Simulation summary

Task: estimate the PBEsol result for rhombohedral Al4P3Sb (space group R3m) (remark: without LO-TO splitting).
Answer: top zone-centre optical mode 436 1/cm

Task: estimate the PBE result for hexagonal MgZnO2 (space group P-6m2) (remark: without LO-TO splitting).
Answer: top zone-centre optical mode 484 1/cm

Task: estimate the LDA result for anatase TiO2 (at 3 GPa) (remark: without LO-TO splitting).
Answer: top zone-centre optical mode 659 1/cm
As measured, TiO2 (anatase, I41/amd) at ambient pressure has a highest zone-centre phonon of 639 cm⁻¹ (powder, Raman).

Q: What does PBEsol give for full-Heusler LuPd2Pb (remark: without LO-TO splitting)?
A: The top zone-centre optical mode is 123 1/cm.

Q: What does LDA give for cubic Na2O (space group Fm-3m) (remark: without LO-TO splitting)?
A: The top zone-centre optical mode is 304 1/cm.

Task: estimate the PBE+D3(BJ) result for 2H-SnS2 (+1% biaxial strain in the (0001) plane) (remark: without LO-TO splitting).
Answer: top zone-centre optical mode 325 1/cm
When unstrained SnS2 (P-3m1) is measured, the highest zone-centre phonon is 339 cm⁻¹ (single crystal, room-temperature far-infrared reflectivity).

Task: estimate the PBEsol result for rhombohedral NaNCO (space group R3m) (at 2 GPa) (remark: without LO-TO splitting).
Answer: top zone-centre optical mode 2292 1/cm

Q: What does PBEsol give for AgScS2 (space group R-3m) (remark: without LO-TO splitting)?
A: The top zone-centre optical mode is 290 1/cm.

Task: estimate the PET-OMAD-S (machine-learned potential) result for rock-salt CsCl (space group Fm-3m) (remark: without LO-TO splitting).
Answer: top zone-centre optical mode 96 1/cm
In the lab, CsCl (Pm-3m) shows a highest zone-centre phonon of 101 cm⁻¹ (film, far-infrared transmission).

Q: What does PBEsol give for A-La2O3 (+1% uniaxial strain along [11-20]) (remark: without LO-TO splitting)?
A: The top zone-centre optical mode is 439 1/cm.
Measurements on unstrained La2O3 (P-3m1) find a highest zone-centre phonon of 408 cm⁻¹ (single crystal, Raman spectroscopy).

Q: What does PBEsol give for rhombohedral CdHgSe2 (space group R3m) (remark: without LO-TO splitting)?
A: The top zone-centre optical mode is 181 1/cm.

Task: estimate the PBEsol result for rock-salt LiF (remark: without LO-TO splitting).
Answer: top zone-centre optical mode 303 1/cm
Experiment gives LiF (Fm-3m) a highest zone-centre phonon of 305.2 cm⁻¹.

Q: What does PET-OMAD-S (machine-learned potential) give for C15 LuRh2 (space group Fd-3m) (remark: without LO-TO splitting)?
A: The top zone-centre optical mode is 286 1/cm.

Q: What does PET-OMAD-S (machine-learned potential) give for cubic AlSb (space group F-43m) (remark: without LO-TO splitting)?
A: The top zone-centre optical mode is 309 1/cm.
As measured, AlSb (F-43m) has a highest zone-centre phonon of 319 cm⁻¹ (infrared reststrahlen reflectivity).

Task: estimate the PBEsol result for cubic perovskite CsHgF3 (remark: without LO-TO splitting).
Answer: top zone-centre optical mode 361 1/cm

Q: What does r2SCAN give for ZrTaGe2 (space group P4/mmm) (remark: without LO-TO splitting)?
A: The top zone-centre optical mode is 286 1/cm.

Q: What does PBEsol give for hcp Sr (remark: without LO-TO splitting)?
A: The top zone-centre optical mode is 95 1/cm.

Task: estimate the PBEsol result for rhombohedral NaO3Br (space group R3m) (remark: without LO-TO splitting).
Answer: top zone-centre optical mode 772 1/cm

Task: estimate the PET-OMat-S (machine-learned potential) result for tetragonal Ti2HfCN2 (space group I4/mmm) (remark: without LO-TO splitting).
Answer: top zone-centre optical mode 633 1/cm

Q: What does PBEsol give for cubic MgAgSb (space group F-43m) (remark: without LO-TO splitting)?
A: The top zone-centre optical mode is 180 1/cm.

Q: What does PBE give for antifluorite Li2Se (space group Fm-3m) (remark: without LO-TO splitting)?
A: The top zone-centre optical mode is 338 1/cm.

Q: What does PBEsol give for NaCl-type SrS (remark: without LO-TO splitting)?
A: The top zone-centre optical mode is 185 1/cm.
As measured, it has a zone-centre TO phonon of 185 cm⁻¹.

Task: estimate the PET-OMAD-S (machine-learned potential) result for NaCl-type NaBr (remark: without LO-TO splitting).
Answer: top zone-centre optical mode 135 1/cm
When NaBr (Fm-3m) is measured, the highest zone-centre phonon is 135 cm⁻¹ (film, far-infrared transmission).

Task: estimate the r2SCAN result for trigonal In2GaN3 (space group P-3m1) (remark: without LO-TO splitting).
Answer: top zone-centre optical mode 585 1/cm